compound  symmetry  case  method  remark  result  observed
Cd6SSe4Te  Cm, no. 8  V_Cd^× defect (site 2 of 6), 36-atom cell  r2SCAN+D3(BJ)-ATM  -  computed largest spacing between adjacent energy levels near the Fermi level 1.137 eV; computed E_gap (HOMO-LUMO) 0.000 eV  -
Ga2IrZr  Cmcm, no. 63  B_i^× defect, 32-atom cell  HSE06  -  density of states N(E) averaged over approximately EF ± 0.4 eV 0.295 states/eV per atom  -
Ag8AlGa5  Pm  -  BEEF-vdW  doubtful: it includes the strain energy of another functional's geometry  formation energy 0.03 eV per atom  -
Gd2Te3 (001)  Pnma, no. 62  11.6 Å film  LDA+U  -  maximum spin magnetic moment on a single atom 6.922 Bohr magnetons  -
ordered GeS0.5Se0.5  P21/c, no. 14  -  GW (G0W0@r2SCAN)  -  computed band gap 1.26 eV  GeS0.5Se0.5 (alloy, Pnma): band gap 1.38 eV (polarised absorption and photoreflectance)
CCrNNb (11-20)  R3m, no. 160  6.1 Å film  PBEsol  -  net magnetization 0.09 μ_B/atom  -
Cu2GaInO4  P-3m1, no. 164  Si_Ga defect, 1 in 4  PBEsol  -  substitution energy E_sub -0.35 eV  -
BaGa2IrPt (100)  P4/nmm, no. 129  10.9 Å film  HSE06  doubtful: it includes the strain energy of another functional's geometry  surface energy σ 1.04 J/m2  -
V2RhC  P63/mmc  (11-20) surface, 4.2 Å film  PET-OMat-S (machine-learned potential)  -  surface energy σ 2.77 J/m2  -
AuNNiSr2  P4/mmm, no. 123  V_N^× defect, 30-atom cell  r2SCAN+SOC  -  density of states N(E) averaged over approximately EF ± 0.4 eV 0.530 states/eV per atom  -
CdCu2GeSeTe3  Cm, no. 8  -  HSE06  -  atomic volume 27.4 A^3/atom  -
AgLa2Si3  Fmmm, no. 69  Y_La defect (next to 4 Ag and 8 Si), 1 in 8  r2SCAN  -  lattice parameter a 8.385 Å; unit-cell parameter b 8.821 Å; length of lattice vector c 14.47 Å; average distance from the dopant site to its 12 nearest neighbors 3.254 Å; change in cell volume per atom -1.476 %  -
Mg3ZnGe2O8  R-3m  Sb substituting for Ge, 1 in 4  LDA  doubtful  cell spin magnetic moment 0.087 Bohr magnetons; maximum spin magnetic moment on a single atom 0.024 Bohr magnetons  -
AuBa2Se (100)  Pmmn, no. 59  9.1 Å film  SOGGA  doubtful: it includes the strain energy of another functional's geometry  surface energy σ 0.56 J/m2  -
ordered Sn0.2Ge0.6Si0.2  R3m, no. 160  P_Sn defect (site 1 of 2), 1 in 6  r2SCAN+rVV10  -  density of states N(E) averaged over approximately EF ± 0.4 eV 0.158 states/eV per atom  -
AlGe2Pd7  I4/mmm, no. 139  -  r2SCAN  -  atomic volume 15.6 A^3/atom  -